Calculated properties

## In3AlP2Sb2 (C2)
PET-MAD-S 1.6+D3(BJ) (machine-learned potential) results
ΔH_f: -0.26 eV per atom

## Co2RhAl4 (R-3m)
HSE06 results
ΔH_f: -0.54 eV per atom

## KRhSe2 (R-3m)
r2SCAN results
ΔH_f: -0.87 eV per atom

## HfFe4Pd (F-43m)
r2SCAN results
ΔH_f: -0.18 eV per atom

## YAl12 (Fm-3m)
SCAN results
remark: doubtful: it includes the strain energy of another functional's geometry
ΔH_f: 0.31 eV per atom

## stannite Cu2CdSnS4 (I-42m)
TPSS results
remark: doubtful: it includes the strain energy of another functional's geometry
ΔH_f: -0.36 eV per atom

## Sb2S2Se (R-3m)
r²SCAN+D4 results
ΔH_f: -0.27 eV per atom

## CoNiSn2 (P21/m)
PET-OMat-S (machine-learned potential) results
ΔH_f: 0.04 eV per atom

## Ga5AlN2As4 (Cm)
LDA results
remark: doubtful: it includes the strain energy of another functional's geometry
ΔH_f: -0.29 eV per atom

## Nb2ZrSeTe5 (P3m1)
MACE-MPA-0 (machine-learned potential) results
remark: doubtful: it includes the strain energy of another functional's geometry
ΔH_f: -0.64 eV per atom

## ScPt5Ga2 (I4/mmm)
PBEsol results
ΔH_f: -0.84 eV per atom

## hexagonal cesium vanadium trichloride (P63/mmc)
LDA results
remark: doubtful: it includes the strain energy of another functional's geometry
ΔH_f: -1.65 eV per atom

## GdNi5 (P6/mmm)
r2SCAN results
remark: doubtful: it includes the strain energy of another functional's geometry
ΔH_f: -0.27 eV per atom
measured: formation enthalpy = -165 kJ/mol (powder, direct synthesis calorimetry)

## MgIn2SnAs4 (P1)
SCAN results
remark: doubtful: it includes the strain energy of another functional's geometry
ΔH_f: -0.34 eV per atom

## Pt2Cu3Au3 (P2/m), ordering with P2/m symmetry, 67% of pairs unlike
optB88-vdW results
ΔH_f: -0.08 eV per atom

## Sr2FeNbO6 (strontium iron niobate) (C2/m)
HSE06 results
remark: not the ground state; doubtful: it includes the strain energy of another functional's geometry
ΔH_f: -2.74 eV per atom

## MnSnF6 (P-1)
PBEsol results
ΔH_f: -2.43 eV per atom

## Nb2Ru3Mo4 (P-3m1)
MACE-MPA-0 (machine-learned potential) results
ΔH_f: 0.07 eV per atom

## Ti6CuGa2 (P-62m)
r²SCAN+rVV10 results
ΔH_f: -0.31 eV per atom

## NbMo2Se2Te4 (P3m1)
optPBE-vdW results
ΔH_f: -0.44 eV per atom

## Hf4B2GeZn (P-6m2)
mBEEF results
ΔH_f: -0.41 eV per atom

## Hf3Sn (Cmcm)
LAK results
remark: doubtful: it includes the strain energy of another functional's geometry
ΔH_f: -0.13 eV per atom

## LiLuNiSn (F-43m)
WC results
ΔH_f: -0.61 eV per atom

## SrC6 (Pm-3m)
r2SCAN results
ΔH_f: 1.93 eV per atom

## CaB2GeO6 (R-3)
r2SCAN results
ΔH_f: -2.63 eV per atom

## Nb3Mo2CrC2N4 (Cm)
PBEsol results
ΔH_f: -0.63 eV per atom

## Co3RuNi4Si4 (P-1)
HSE06 results
remark: doubtful: it includes the strain energy of another functional's geometry
ΔH_f: -0.33 eV per atom

## Na2ScBiSe2S2 (P2/m)
r2SCAN results
ΔH_f: -1.38 eV per atom

## CoSbS3 (C2/m)
LAK results
remark: doubtful: it includes the strain energy of another functional's geometry
ΔH_f: -0.17 eV per atom

## Ni2CoTaO6 (R3)
PBEsol results
ΔH_f: -1.46 eV per atom

## Hf2CrMn (Fm-3m)
HSE06 results
ΔH_f: 0.33 eV per atom

## MgHg5S6 (C222)
r2SCAN results
ΔH_f: -0.43 eV per atom